Computed values

TaSiAs [P4/nmm, no. 129] was studied in HSE (remark: doubtful: it includes the strain energy of another functional's geometry), where its ΔEf equals -0.62 eV/atom.

MgY3O [Pm-3m] was studied in N12 (remark: without LO-TO splitting), where its ω_max(Γ) equals 375 cm^-1.

Measurements on YSb (Fm-3m) find a volume of 29.28 Å³/atom (diffraction). Within PET-OMAD-S (machine-learned potential), B1 yttrium antimonide is found to have a V/N of 28.6 Å3/atom.

Within rVV10, GeBiSe3 [P-31m, no. 162] is found to have a bulk modulus of 29 GPa.